Calculated properties

HfZrN2 (P4/mmm), +1.6% biaxial strain in the (001) plane, other dimensions held by DFT (PBEsol) -> calculated VBM–CBM gap 0.0 eV
Sr2Fe2O5 (No. 123), AFM stacking of FM (100) layers by DFT (PBEsol) -> net spin moment 0.2 μB/atom
Ba2SrSeO6 (No. 148), constrained to the Ba2SrTeO6 lattice by DFT (PBEsol) -> average of the 6 shortest interatomic distances from the Se site 1.850 Å
HfCo6Ge6 (P6/mmm) by DFT (PBEsol) -> electronic density of states near the Fermi level (within about 0.4 eV) 0.701 states/eV per atom
AuAg (No. 187) by PET-OMat-S (machine-learned potential) -> volume per atom 18 A^3/atom
MnFePtNi (No. 25), -1.5% (001) biaxial strain, out-of-plane dimension fixed by DFT (PBE) -> net spin moment 0.0 μB/atom
cubic perovskite strontium hafnium oxide, at 12 gigapascals by SevenNet-l3i5 (machine-learned potential) -> volume per atom 13 A^3/atom
Bi2Ga2Al2S9 (Pbam) by mBJ -> directionally averaged hole effective mass (harmonic mean) 2.697 m0
Zn5Se2Te3 (I-4m2) by DFT (PBE) -> formation energy -0.5 eV atom⁻¹
KBiO2 (P4mm) by SevenNet-l3i5 (machine-learned potential) (remark: doubtful: it relaxed to a cell whose proportions differ from the given one's by over 8%) -> lowest optical phonon frequency at Γ (imaginary shown as negative) 131.9 cm⁻¹
In4GaP2As3 (No. 160) by PET-OMat-S (machine-learned potential) -> volume per atom 27 A^3/atom
strontium titanium oxide (No. 127), under biaxial strain of -1.6% in the (110) plane by PET-OMAD-S+D3(BJ) (machine-learned potential) -> volume per atom 11 A^3/atom [observed: unstrained SrTiO3 (Pm-3m): volume 11.91 Å³/atom (diffraction)]
Mn3Ir (No. 194), -1.5% axial strain in the [1-100] direction by DFT (PBE) -> electronic density of states near the Fermi level (within about 0.2 eV) 1.107 states/eV per atom, E_strained − E_unstrained 3.149 meV atom⁻¹, axial stress under uniaxial loading (tensile positive) -5.995 GPa
V4Co2O9F3 (C2) by r2SCAN meta-GGA -> net spin moment 0.5 μB/atom
HfNbTi2O8 (Cmm2), +2% uniaxial strain along [100] by DFT (PBEsol) -> a-axis length 6.751 Å, b lattice parameter 6.700 Å, c-axis length 6.036 Å, ρ 6.023 g/cm3, mean distance to the closest neighbouring atom 1.982 Å, minimum distance from O to its nearest neighbors 1.940 Å
In2AlNAs2 (Cm) by DFT (PBE) -> average of the 4 shortest interatomic distances from the N site 2.178 Å